DFT results

* InCuTiCl6 (P312): SevenNet-l3i5 (machine-learned potential) enthalpy of formation -1.17 eV/atom
* tetragonal CaRuC (P4/nmm), external pressure of 4.5 GPa: HSE06 volume 17.7 Å^3/atom
* alpha-cristobalite GeO2 (P4_12_12): GW (G0W0 from HSE06) theoretical energy band gap 6.97 eV; vs experiment: GeO2 (rutile, P42/mnm): optical gap 5.35 eV (direct-allowed transition)
* Hg2WMoN4 (P-6m2): AM05 volume 12.1 Å^3/atom
* CdBr2, nanosheet, uniaxial strain ε_yy = +2%, y in-plane and ⊥ shortest lattice vector: PBEsol theoretical energy band gap 3.27 eV
* orthorhombic MoNi3Ge2Si2 (Amm2): r2SCAN theoretical density 7.579 g cm⁻³, average nearest-neighbor distance 2.368 angstrom, a 3.379 angstrom, unit-cell parameter b 6.254 angstrom, c 9.819 angstrom, average of the 6 shortest interatomic distances from the Mo site 2.529 angstrom
* tetragonal HgCu4S5 (I-4): revTPSS theoretical energy band gap 0.00 eV
* rhombohedral PdCuSn6 (R-3): HSE06 volume 23.9 Å^3/atom
* orthorhombic KAgO2 (Pmmm), -3% equibiaxial strain in (001), other strain components zero: HSE12 theoretical energy band gap 2.93 eV
* monoclinic Cu2GaMnSe4 (C2): SOGGA11 N(E) within ~0.4 eV of E_F 0.339 states/eV per atom, spin polarization ratio near the Fermi energy 76.83 %, largest atomic spin magnetic moment 3.829 μ_B
* rhombohedral Sn6H12N3OP (R3m): HSE06+D3 volume 17.3 Å^3/atom
* pyrochlore Sc2Si2O7: HSE06+BSE binding energy of the lowest zero-momentum exciton 0.792 eV, energy of the lowest optically active exciton 5.063 eV, n(589 nm) with excitonic effects 2.068; vs experiment: Sc2Si2O7 (C2/m): refractive index 1.785 (at 589 nm, middle principal value)
* Zn2AlPN4 (I-4): v2-sregTM electron effective mass 0.34 m_e
* monoclinic Sr2FeCuO4 (C2/m), external pressure of 4.5 GPa: HSE06 a 15.49 angstrom, unit-cell parameter b 3.497 angstrom, c 8.439 angstrom, theoretical density 5.214 g cm⁻³, average nearest-neighbor distance 1.965 angstrom, shortest O nearest-neighbour distance 1.788 angstrom
* cubic CoO (F-43m), parallel spins: rVV10 (remark: doubtful) volume 11.5 Å^3/atom; vs experiment: CoO (Fm-3m): volume 9.68 Å³/atom (diffraction)
* cubic Ta2MoOs (Fm-3m): BEEF-vdW volume 16.5 Å^3/atom
* orthorhombic CdH2 (Pbcn): vdW-DF3-opt2 volume 11.6 Å^3/atom
* rhombohedral VMn2GaO6 (R3), +1.6% equibiaxial strain in (0001), other strain components zero: HSE06 largest atomic spin magnetic moment 4.271 μ_B
* trigonal TaPt2SSe5 (P3m1): BEEF-vdW (remark: doubtful: it relaxed to a cell whose proportions differ from the given one's by over 8%) volume 24.3 Å^3/atom
* tetragonal CeCu2Pb2 (I4/mmm): PBEsol volume 22.1 Å^3/atom
* rhombohedral Rb2InBiI6 (R3): r2SCAN electron effective mass 0.27 m_e
* rhombohedral Lu3BiO6 (R-3): r2SCAN-L (remark: doubtful: it includes the strain energy of another functional's geometry) enthalpy of formation -3.05 eV/atom
* Ag2PdAuSn2 (P4/nmm): r2SCAN theoretical density 10.77 g cm⁻³, average nearest-neighbor distance 2.752 angstrom, a 4.030 angstrom, c 14.36 angstrom, average of the 12 shortest interatomic distances from the Ag site 2.957 angstrom
* tetragonal FeSi5 (I4/mcm), fixed FeGa5 cell: PBEsol N(E) within ~0.4 eV of E_F 0.593 states/eV per atom, spin polarization ratio near the Fermi energy 6.24 %, single-crystal elastic constant C11 6.78 GPa, single-crystal elastic constant C12 -62.90 GPa, single-crystal elastic constant C13 0.15 GPa, single-crystal elastic constant C33 152.4 GPa
* rhombohedral AgSbS2 (R-3m): PBEsol energy relative to the C2/c phase 19.76 meV atom⁻¹
* monoclinic Mg2HfO4 (C2/m): TPSS electron effective mass 0.52 m_e
* monoclinic CaNb2S6 (C2/m): PBEsol volume 23.7 Å^3/atom
* 211 MAX phase Zr2AlC: SevenNet-0 (machine-learned potential) volume 17.6 Å^3/atom
* cubic Hf3Pb (Pm-3n): HSE06 theoretical energy band gap 0.00 eV
* rhombohedral Mg3Cd4Se7 (R3m), fixed Mg3Zn4Se7 cell: r2SCAN average nearest-neighbor distance 2.496 angstrom, average of the 4 shortest interatomic distances from the Cd site 2.535 angstrom
* orthorhombic TaPt6Pb (Cmmm), Cmmm-type ordering: PET-OMat-S (machine-learned potential) v_t (polycrystal) 1.698 km s⁻¹, θ_D^el 222.5 K
* rhombohedral Co2Pt3Cu2 (R3m): PET-OMat-S (machine-learned potential) single-crystal elastic constant C44 61.67 GPa, Poisson's ratio (Voigt–Reuss–Hill average) 0.311, polycrystalline longitudinal sound velocity 4.502 km s⁻¹, v_t (polycrystal) 2.358 km s⁻¹, θ_D^el 329.9 K